Simulation summary

With r²SCAN+D4, we obtain for a (10-11)-oriented surface of S [R-3, No. 148] a VBM depth below vacuum of 5.92 eV. Calculations on Zn2MnSnO6 [C2, No. 5] with r²SCAN+U+rVV10 yield a heat of formation of -1.80 eV/atom. Calculations on Co2MnO5(OH) [Pnma, No. 62] with DFT (r2SCAN) yield a maximum local magnetic moment of 2.43 Bohr magnetons, a saturation magnetisation μ_0M_s of 0.30 T and a ferromagnetic stabilization energy relative to the lowest competing magnetic order of -4 meV per magnetic atom. Calculations on Pd6Sn2Ge [P-6, No. 174] with DFT (r2SCAN) yield a ρ of 10.66 g/cm3, an E_compound − E_competing phases of 46 meV per atom, a cohesive energy per atom of 4.39 eV/atom and a DOS at the Fermi level of 0.24 per eV per atom. With hybrid DFT (HSE06), we obtain for pyrochlore Cd2Ru2O7 a calculated smallest valence-to-conduction band separation at the same k-point of 1.57 eV, a ρ of 6.92 g/cm3 and an E_compound − E_competing phases of -44 meV per atom. With r²SCAN+D4, we obtain for HgSe [P-3m1] a cell volume per atom of 28.2 A^3/atom. As measured, HgSe (F-43m) has a volume of 28.07 Å³/atom (diffraction). With DFT (r2SCAN), we obtain for CaTiO3 [R-3] a cell volume per atom of 12.1 A^3/atom. When CaTiO3 (Pnma) is measured, the volume is 11.18 Å³/atom (298 K, diffraction). With r²SCAN+U, we obtain for Cu3FeRh4O9 [R3m, No. 160] a heat of formation of -1.00 eV/atom. With DFT (PBEsol), we obtain for Nb33B6N14 [P321, No. 150] a cell volume per atom of 12.8 A^3/atom. With DFT (r2SCAN), we obtain for Ta2VFe4Al [P4/mmm, No. 123] an incompressibility of 189 GPa. Calculations on patrónite (VS4) with r²SCAN+rVV10 yield an incompressibility of 22 GPa. With DFT (r2SCAN), we obtain for Rb2SrBeH6 [P-1, No. 2] a calculated VBM–CBM gap of 3.53 eV. Calculations on Al2TiTe5 [P21/m, No. 11] with r²SCAN+rVV10 yield a ρ of 4.87 g/cm3, an E_compound − E_competing phases of 39 meV per atom, a cohesive energy per atom of 3.72 eV/atom and a DOS at the Fermi level of 0.22 per eV per atom. With r²SCAN+U, we obtain for CoFeVO5 [C2/c, No. 15] a ρ of 4.21 g/cm3 and an E_compound − E_competing phases of 35 meV per atom. Calculations on Fe6Si2B [P-62m, No. 189] with r²SCAN with spin-orbit coupling in second variation yield a r2SCAN m_orb at the site with the largest local moment of 0.043 Bohr magnetons. With r²SCAN+rVV10, we obtain for Mg3O2(TeO3) [P21] a heat of formation of -2.35 eV/atom.